Calculated properties

crystal  space group  case  experimental value  theory  remark  highest-frequency Γ mode without LO–TO splitting [cm⁻¹]
Ag2Sc3Mg  P4/mmm  -  -  HSE06 hybrid DFT  without LO-TO splitting  259
polonium dioxide  Fm-3m  ε_biax = +2% in the (001) plane  -  r2SCAN meta-GGA  without LO-TO splitting  469
B20 NiSi  P213  +1.2% uniaxial strain along [001]  NiSi (Pnma): highest zone-centre phonon 398 cm⁻¹ (film, Raman scattering at room temperature)  HSE06 hybrid DFT  without LO-TO splitting  386
Ti3Mo2Pt  P4/mmm  at 4 GPa  -  HISS  without LO-TO splitting  321
LiNa3Cs2SbAs  Pm  -  -  DFT-LDA  without LO-TO splitting  289
Ta5Sc  P-62m  -  -  DFT (PBEsol)  without LO-TO splitting  211
AuPdCa2  Fm-3m  ε_biax = -1% in the (110) plane  -  PET-OMat-S (machine-learned potential)  without LO-TO splitting  208
CeTaSbO  P4/nmm  -  -  SevenNet-l3i5 (machine-learned potential)  without LO-TO splitting  326